Calculated properties

## BP (P-6m2), -2% biaxial strain in the (0001) plane
r²SCAN results
calculated minimum direct band gap: 0.929 eV
expt.: BP (F-43m): smallest direct gap 4.25 eV (film, photo- and electroreflectance)

## In2GaAl2P5 (Cm), on the lattice of In2GaAl2As5
PBEsol results
calculated minimum direct band gap: 0.909 eV

## cuprite (red copper oxide), +2.4% biaxial strain parallel to (110)
PBE0 results
calculated minimum direct band gap: 2.725 eV
expt.: unstrained Cu2O (Pn-3m): band gap 2.2 eV (0 K)

## SnSi5C6 (P3m1), -1.6% biaxial strain in the (0001) plane
PBE+D3 results
calculated minimum direct band gap: 2.352 eV